Calculated properties

tetragonal SnSiTe (#129), Se substitutional on Te (SeTe), substituted fraction x = 1/8 / rVV10 / substitutional energy: -0.35 eV
hexagonal indium nitride, C substitutional on N (CN), dopant: C, 25% / DFT-r2SCAN / unit-cell parameter a: 3.545 Å / length of lattice vector c: 5.868 Å / average nearest-neighbor distance at the 4-coordinate dopant site: 2.215 Å / ΔV_atom/V_atom: 2.056 %
hexagonal NbHfC2 (#187) / DFT-PBEsol / density of electronic states g(E) within roughly 0.2 eV on either side of the Fermi level: 0.491 states/eV per atom / Fermi-surface average of vF: 4.563 10⁵ m/s
NaLiAl2O4 (C2/m), (010) surface, 7.1 Å film / WC / ionization potential (IP): 5.29 eV
monoclinic Sn15Os3O14 (#8) / DFT-r2SCAN / unit-cell parameter a: 12.46 Å / b-axis length: 7.128 Å / length of lattice vector c: 13.01 Å / interaxial angle β in the conventional cell: 108.5 °
CoAg2Cu (P4mm), (110) surface, 3.8 Å film / DFT-PBE / density of electronic states g(E) within roughly 0.2 eV on either side of the Fermi level: 0.586 states/eV per atom / spin polarisation near the Fermi level: -59.43 % / highest spin moment of any atom: 1.783 Bohr magnetons
monoclinic Ni3Fe2 (#12) / EAM (force field) (remark: without LO-TO splitting) / highest Γ-point phonon frequency: 420 cm^-1
trigonal Co2Rh (#164), (10-10) face, 6.7 Å thin film / DFT-PBEsol / net magnetic moment μ: 1.26 μ_B/atom
monoclinic lithium iron nitride (#15), neutral vacant Fe site (VFe), 24-atom simulation cell, with respect to the elemental phases / MACE-MPA-0 (machine-learned potential) / E_form: 0.51 eV
cubic zinc sulfide, (110) face, 15.1 Å thin film / DFT (LDA) / ionization potential (IP): 6.05 eV [experimental value: ionisation energy 7.5 eV ((110) face, photoemission)]
CaMgZn4As4 (P-1), neutral As interstitial, 30-atom cell, from the pure elements / MACE-MPA-0 (machine-learned potential) / E_form: 1.69 eV
orthorhombic NiTaSi2 (#31), (100) face, 8.2 Å thin film / DFT-PBEsol / density of electronic states g(E) within roughly 0.2 eV on either side of the Fermi level: 0.428 states/eV per atom